DFT results

Formula, Symmetry, measured, Functional, Bulk modulus B0 [GPa]
NbSe2H, R3m, -, r2SCAN+D3(BJ), 54
HfSc2PdCu2Zn3, Amm2, -, SevenNet-0 (machine-learned potential), 104
CuAgHPS4, P1, -, r²SCAN, 37
TiTa2NbC4, I-4m2, -, PET-OMat-S (machine-learned potential), 295
Mo2V3Co, R-3m, -, PET-OMat-S (machine-learned potential), 205
Sb2Te2SeS, P-1, -, PET-OMAD-S+D3(BJ) (machine-learned potential), 40
titanium disilicide, P2_1/m, "TiSi2 (Fddd): bulk modulus = 148.9 GPa (single crystal, Hill average of Nakamura's measured elastic constants)", GGA-PBEsol, 141
HfTaAu, P4/nmm, -, GGA-PBEsol, 172